DFT results

1. Nb3Sb in Pm-3n, +1% uniaxial strain along [001]: DFT (PBEsol) cell volume per atom 18.0 A^3/atom [lab value: unstrained Nb3Sb (Pm-3n): volume = 18.19 Å³/atom (diffraction)]
2. LaYRh2In4 in C2/m: r2SCAN meta-GGA calculated band gap 0.00 eV